rock-salt GaN (space group Fm-3m) / PBE (remark: doubtful: it includes the strain energy of another functional's geometry) / formation energy 0.03 eV/atom; vs measured: GaN (P63mc): formation enthalpy -160 kJ/mol (298 K, thermochemical tables)
rock salt NNb / PBEsol / formation energy -1.21 eV/atom; vs measured: NNb (ε, hexagonal, P63/mmc): formation enthalpy -236.6 kJ/mol
Ge4SeSnTe4 (space group R3m) / r2SCAN (remark: doubtful: it includes the strain energy of another functional's geometry) / formation energy -0.09 eV/atom
Hf4O12SnZn3 (space group Im-3) / MACE-MPA-0 (machine-learned potential) / formation energy -2.73 eV/atom
Y2Mg3Ag5 (space group Amm2) / PET-MAD-S 1.6 (machine-learned potential) / formation energy -0.08 eV/atom
LiNaTa2O6 (space group P4/mmm) / PBEsol / formation energy -2.63 eV/atom
Co4CuS8Zn (space group F-43m) / PET-OMat-S (machine-learned potential) / formation energy -0.47 eV/atom
In3N7Sc4 (space group R-3m), R-3m ordering, 14% unlike pairs / PET-OMAD-S (machine-learned potential) / formation energy -1.12 eV/atom
Hg3SeTe2 (space group C222) / r2SCAN / formation energy -0.13 eV/atom
Co3Ge2NiSi2 (space group Pm) / PET-OMat-S (machine-learned potential) / formation energy -0.37 eV/atom
Br2FeGaO2, freestanding sheet / PBEsol / formation energy -1.21 eV/atom
Ge2Ni7Zn6 (space group Fd-3m) / PBE / formation energy -0.23 eV/atom
HfO6RuSr2 (space group P4/mcc) / MACE-MPA-0 (machine-learned potential) / formation energy -2.72 eV/atom
Cd3Mg2O5 (space group R3m) / rSCAN (remark: doubtful: it includes the strain energy of another functional's geometry) / formation energy -1.81 eV/atom
Pd2Pb3 (space group P-3m1) / PET-MAD-S 1.6 (machine-learned potential) / formation energy -0.21 eV/atom
C6GeSi5 (space group P3m1) / PET-OMAD-S (machine-learned potential) / formation energy -0.15 eV/atom